Simulation summary

Calculations on In$_{2}$Ni (I4/mcm) with r2SCAN meta-GGA (remark: without LO-TO splitting) yield a top optical phonon of 201 cm-1.

With HSE06 hybrid DFT, we obtain for RbBiCl3F (Cm) (remark: without LO-TO splitting) a top optical phonon of 272 cm-1.

With HSE06 hybrid DFT, we obtain for ordered Ca$_{2}$NCl$_{0.5}$I$_{0.5}$ (P-6m2) (-1% uniaxial strain along [11-20]) (remark: without LO-TO splitting) a top optical phonon of 501 cm-1.

With EAM (force field), we obtain for C16 Zr2Ni (I4/mcm) (remark: without LO-TO splitting) a top optical phonon of 263 cm-1.

Calculations on PtZnLa$_{2}$O$_{6}$ (R-3) with MACE-MPA-0 (machine-learned potential) (remark: without LO-TO splitting) yield a top optical phonon of 591 cm-1.

With PET-OMat-S (machine-learned potential), we obtain for ordered InP$_{0.8}$As$_{0.2}$ (I-4) (remark: without LO-TO splitting) a top optical phonon of 319 cm-1.

With r2SCAN meta-GGA, we obtain for ordered Si$_{0.125}$Ge$_{0.875}$ (P-4m2) (at 4 GPa) (remark: without LO-TO splitting) a top optical phonon of 419 cm-1.

With PET-OMat-S (machine-learned potential), we obtain for Al$_{2}$CaS$_{4}$ (I422) (remark: without LO-TO splitting) a top optical phonon of 501 cm-1.

With HSE12, we obtain for InSc$_{2}$YN (P4/mmm) (+1.5% uniaxial strain along [110], other dimensions held) (remark: without LO-TO splitting) a top optical phonon of 479 cm-1.

With rVV10+U, we obtain for Cu2Al2SSe3 (C2) (remark: without LO-TO splitting) a top optical phonon of 390 cm-1.

Calculations on Sb4AlN5 (R3m) with GGA-PBEsol (remark: without LO-TO splitting) yield a top optical phonon of 713 cm-1.

Calculations on InZnY$_{2}$ (P4/mmm) (+2.4% uniaxial strain along [001]) with HISS (remark: without LO-TO splitting) yield a top optical phonon of 152 cm-1.

With GGA-PBEsol, we obtain for Ga$_{2}$MgSiN$_{4}$ (I-42m) (remark: without LO-TO splitting) a top optical phonon of 795 cm-1.

With SevenNet-l3i5 (machine-learned potential), we obtain for Fe$_{2}$Sr$_{3}$O$_{5}$ (Immm) (at 2 GPa) (remark: without LO-TO splitting) a top optical phonon of 467 cm-1.

With GAM, we obtain for alpha-YSF (P4/nmm) (remark: without LO-TO splitting) a top optical phonon of 350 cm-1.

With PET-OMat-S (machine-learned potential), we obtain for GeV2C2Sn (P3m1) (remark: without LO-TO splitting) a top optical phonon of 592 cm-1.

Calculations on Al$_{3}$GaN$_{3}$As (Pm) with GGA-PBEsol (remark: without LO-TO splitting) yield a top optical phonon of 707 cm-1.

With MACE-MPA-0 (machine-learned potential), we obtain for CrHf$_{2}$N$_{3}$ (Immm) (+1.5% biaxial strain in the (001) plane) (remark: without LO-TO splitting) a top optical phonon of 503 cm-1.

Calculations on L12 Ni3Co (Pm-3m) with r2SCAN meta-GGA (remark: doubtful: the cells may be in different spin or electronic states, so their differences needn't come from the stated change; without LO-TO splitting) yield a top optical phonon of 293 cm-1.

Calculations on Al$_{4}$NAs$_{3}$ (Amm2) (+1% biaxial strain in the (010) plane) with GFN1-xTB (tight binding) (remark: doubtful: it relaxed to a cell whose proportions differ from the given one's by over 8%; without LO-TO splitting) yield a top optical phonon of 463 cm-1.

Calculations on Pt$_{6}$Ge$_{2}$S (P-62m) with MACE-MPA-0 (machine-learned potential) (remark: doubtful: it relaxed to a cell whose proportions differ from the given one's by over 8%; without LO-TO splitting) yield a top optical phonon of 229 cm-1.

Calculations on Zn$_{2}$GeO$_{4}$ (I-42m) with PET-OMat-S (machine-learned potential) (remark: without LO-TO splitting) yield a top optical phonon of 702 cm-1. In the lab, Zn2GeO4 (R-3) shows a highest zone-centre phonon of 802 cm⁻¹ (micro-Raman).

With HSE06 hybrid DFT, we obtain for ordered Mg$_{0.25}$Zn$_{0.25}$Hg$_{0.5}$S (I-42m) (remark: without LO-TO splitting) a top optical phonon of 331 cm-1.

Calculations on Zn$_{3}$STe$_{2}$ (C222) with r2SCAN meta-GGA (remark: without LO-TO splitting) yield a top optical phonon of 261 cm-1.

Calculations on kesterite SnZnCu$_{2}$Se$_{4}$ (-3% uniaxial strain along [001]) with r2SCAN meta-GGA (remark: without LO-TO splitting) yield a top optical phonon of 226 cm-1. Measurements on unstrained SnZnCu2Se4 (I-4) find a highest zone-centre phonon of 236 cm⁻¹ (powder, Raman).

With GGA-PBEsol, we obtain for ScNbO4 (C2/m) (+1.6% biaxial strain in the (001) plane) (remark: without LO-TO splitting) a top optical phonon of 844 cm-1.

With GGA-PBEsol, we obtain for α-PbO$_{2}$ (Pbcn) (+2.4% shear strain between [001] and [100]) (remark: without LO-TO splitting) a top optical phonon of 598 cm-1. Measurements on unstrained PbO2 (P42/mnm) find a highest zone-centre phonon of 653 cm⁻¹ (Raman).

Calculations on NiRu (P4/mmm) (on the lattice of NiPt) with PET-OMat-S (machine-learned potential) (remark: without LO-TO splitting) yield a top optical phonon of 183 cm-1.

With PET-MAD-S 1.6+D3(BJ) (machine-learned potential), we obtain for HfSrF$_{6}$ (R-3m) (remark: without LO-TO splitting) a top optical phonon of 625 cm-1.

With GGA-PBEsol, we obtain for Ti6Al2O (P-3m1) (remark: without LO-TO splitting) a top optical phonon of 497 cm-1.

Calculations on Li2Hg2PSb (R3m) (-0.5% uniaxial strain along [1-100]) with PET-MAD-S 1.6 (machine-learned potential) (remark: without LO-TO splitting) yield a top optical phonon of 305 cm-1.

With PET-MAD-S 1.6 (machine-learned potential), we obtain for Al$_{2}$RaH$_{6}$ (R3m) (remark: without LO-TO splitting) a top optical phonon of 1761 cm-1.